r2SCAN meta-GGA gives Zr3RuAl3Sn2 in P-62m a density of states within about 0.2 eV of the Fermi level of 0.554 states/eV per atom. LAK predicts that CsCl-type TiRu has a volume of 15.0 Å³/atom. In the lab, it shows a volume of 14.42 Å³/atom (diffraction). HSE03 gives GdInAl3 in I4mm (remark: not the ground state; without LO-TO splitting) a highest zone-center phonon of 345 cm-1. HSE06 hybrid DFT predicts that cubic intermetallic Li3Tl in Fm-3m, cubic (at 1.5 GPa) has a volume of 17.4 Å³/atom. When Li3Tl (Fm-3m) at ambient pressure is measured, the volume is 18.55 Å³/atom (diffraction). r2SCAN meta-GGA predicts that tetragonal intermetallic Ti4MoIr3 in I4/mmm, tetragonal has a resistivity from phonons at 300 K (in the basal plane) of 27.14 μΩ cm, a resistivity from phonons at 300 K (along c) of 48.10 μΩ cm, an electron-phonon coupling constant λ of 0.451 and an electrons' mean free path at 300 K of 5.087 nm. Stillinger-Weber (force field) predicts that tetragonal Zn5Se4Te in I-4m2, tetragonal (-1% biaxial strain in the (100) plane) has a volume of 23.7 Å³/atom. MACE-MPA-0 (machine-learned potential) gives orthorhombic intermetallic W2Nb in Cmcm, orthorhombic (remark: without LO-TO splitting) a highest zone-center phonon of 249 cm-1. PET-OMat-S (machine-learned potential) predicts that infinite-layer LaNiO2 (-0.8% biaxial strain in the (001) plane) has a volume of 13.3 Å³/atom. PBEsol on HSE06 bands + spin-orbit coupling gives rhombohedral NbSe2H in R3m, rhombohedral an electron mobility at 300 K (mean over directions) of 169.1 cm²/(V s), an electron mobility at 300 K (in the basal plane) of 152.4 cm²/(V s) and an electron mobility at 300 K (along c) of 202.5 cm²/(V s). r2SCAN meta-GGA gives hexagonal sodium yttrium oxide (NaYO2) in P63/mmc, hexagonal (+1% uniaxial strain along [11-20]) a mean transverse strain of -0.192 %. PET-OMat-S (machine-learned potential) gives monoclinic CsHF in C2/m, monoclinic (remark: doubtful) a volume of 25.5 Å³/atom. r2SCAN+rVV10 gives cobalt triantimonide skutterudite a calculated band gap of 0.48 eV. As measured, CoSb3 (Im-3) has a band gap of 0.23 eV (skutterudite). HISS gives trigonal Ti4ZrS5Se5 in P3m1, trigonal (on the lattice of Hf4ZrS5Se5) a calculated smallest direct gap of 0.746 eV. PET-MAD-S 1.6 (machine-learned potential) gives rhombohedral strontium gold nitride (Sr2AuN) in R3m, rhombohedral an elastic constant C44 of 26.77 GPa, a Poisson's ratio (Hill average) of 0.283, a longitudinal speed of sound in a polycrystal of 3.612 km/s, a transverse speed of sound in a polycrystal of 1.986 km/s and an elastic Debye temperature of 228.3 K. TASK predicts that trigonal scandium indium yttrium nitride (Sc3InY2N6) in P3m1, trigonal has a hole mass (harmonic mean over directions) of 0.641 m_e. DFT (PBEsol) gives trigonal TiSi4TaC6 in P3m1, trigonal (+2.4% biaxial strain in the (10-10) plane) a volume of 11.8 Å³/atom. r2SCAN meta-GGA predicts that tetragonal Ga2AlP2As in I-4m2, tetragonal has a formation energy of -0.57 eV/atom. DFT (PBEsol) gives In3GaB2P6 in P3m1 a volume of 19.6 Å³/atom. PET-OMat-S (machine-learned potential) gives tetragonal intermetallic WPt3Zn2 in P4/mmm, tetragonal a formation energy of -0.45 eV/atom. MACE-MPA-0 (machine-learned potential) gives AuGaS2 in I-42d a volume of 21.8 Å³/atom. DFT (PBEsol) predicts that tetragonal intermetallic WZnAl2 in I-4m2, tetragonal (at 15 GPa) (remark: without LO-TO splitting) has a highest zone-center phonon of 410 cm-1. r2SCAN meta-GGA predicts that orthorhombic intermetallic MoAu5 in Cmmm, orthorhombic (remark: not the ground state) has a lowest optical phonon at the zone centre (negative if imaginary) of 59.23 cm⁻¹. BEEF-vdW predicts that tetragonal intermetallic Ir5GaAl4 in P4/mmm, tetragonal has a volume of 13.9 Å³/atom. r2SCAN meta-GGA predicts that rhombohedral lanthanum gold oxide (LaAuO2) in R-3m, rhombohedral has a volume of 19.4 Å³/atom. MACE-MPA-0 (machine-learned potential) gives orthorhombic Na2SiP2 in Ibam, orthorhombic a volume of 22.1 Å³/atom. HSE06 hybrid DFT predicts that cubic intermetallic CuPd2Sn in Fm-3m, cubic has a density of states within about 0.2 eV of the Fermi level of 0.301 states/eV per atom and a mean Fermi velocity of 11.67 10⁵ m/s. HSE06 hybrid DFT predicts that Rb2AlF6 in P-3m1 (on the lattice of K2AlF6) has a lowest optical phonon at the zone centre (negative if imaginary) of 60.16 cm⁻¹. r2SCAN meta-GGA predicts that triclinic Li2MgGeSeS3 in P1, triclinic (remark: doubtful) has a hole mass (harmonic mean over directions) of 0.798 m_e. PET-OMAD-S (machine-learned potential) gives orthorhombic intermetallic NbRu in Cmmm, orthorhombic a highest zone-centre vibration of the computed cell of 231.2 cm⁻¹. DFT (PBEsol) gives Hf2CuAg in Cmm2 a volume of 17.6 Å³/atom. r2SCAN meta-GGA gives hexagonal intermetallic RuRh in P-6m2, hexagonal (remark: without LO-TO splitting) a highest zone-center phonon of 242 cm-1. r2SCAN+D3(BJ) predicts that ScGaTe3 in Cmc21 has a formation energy of -0.91 eV/atom.